Calculated properties

hexagonal Zr5Co19P12 (P-62m); r²SCAN; volume: 12 Å^3/atom
orthorhombic Li3AlSb2 (Ibam); r²SCAN; volume: 22 Å^3/atom
triclinic Ag3TcI2F6 (P-1); r²SCAN; volume: 19 Å^3/atom
Sc3Pd2Si3 (Cmcm); r²SCAN; volume: 17 Å^3/atom
monoclinic Ca2Ag3Ga (Cm); r²SCAN; volume: 22 Å^3/atom
Y2Pt3Zn (P63/mmc); r²SCAN; volume: 18 Å^3/atom
Ba2LaGeS5 (Cmc21); r2SCAN+rVV10; volume: 28 Å^3/atom
TiOF (P41212); r2SCAN+U; volume: 12 Å^3/atom
orthorhombic Ba3WP4 (Pbca); r2SCAN+rVV10; volume: 32 Å^3/atom
tetragonal La3O4At (P4/mmm); r²SCAN; volume: 22 Å^3/atom
hexagonal ordered Sr0.5Ca0.5Ni2Ge (P-6m2); r²SCAN; volume: 18 Å^3/atom
cubic Ru2MnAl (Fm-3m); r²SCAN; volume: 13 Å^3/atom
trigonal InGaZrBr6 (P-31c); r2SCAN+rVV10; volume: 34 Å^3/atom
CaAgTeF (P4/nmm); r²SCAN; volume: 21 Å^3/atom
monoclinic Rb3Dy2ErO6 (C2/m); r²SCAN; volume: 17 Å^3/atom
cubic MnPtCuGa (F-43m); r²SCAN; volume: 14 Å^3/atom
triclinic C6H7ClINO4 (P-1); r2SCAN+rVV10; volume: 11 Å^3/atom [lab value: volume 11.91 Å³/atom (298 K, diffraction)]
orthorhombic Pd2Pt3Al3 (Immm); r²SCAN; volume: 14 Å^3/atom
Sr2Cu3AgAs4 (P-4m2); r²SCAN; volume: 19 Å^3/atom
trigonal LiAgRhCl6 (P-31c); r²SCAN; volume: 21 Å^3/atom
monoclinic SrGa2GeO6 (C2/c); r²SCAN; volume: 14 Å^3/atom
Er3O2F5 (Pnma); r²SCAN; volume: 12 Å^3/atom
tetragonal TaPt6Sn (P4/mmm); r²SCAN; volume: 16 Å^3/atom
tetragonal La5Cu4AuAl15 (I4mm); r²SCAN; volume: 20 Å^3/atom
AgSe2Br6 (P-1); r2SCAN+rVV10; volume: 30 Å^3/atom
RuIn4 (Im-3m); r²SCAN; volume: 24 Å^3/atom
Sc2Pd3Au2 (C2/m); r²SCAN; volume: 17 Å^3/atom
AlCl4 (C2/m); r2SCAN+rVV10; volume: 27 Å^3/atom
orthorhombic TiPdCu2 (Pmmn); r²SCAN; volume: 13 Å^3/atom
ZrTiRh2 (P4/mmm); r²SCAN; volume: 16 Å^3/atom
orthorhombic BaAgSi (Immm); r²SCAN; volume: 28 Å^3/atom
orthorhombic SmGa (Cmcm); r²SCAN; volume: 25 Å^3/atom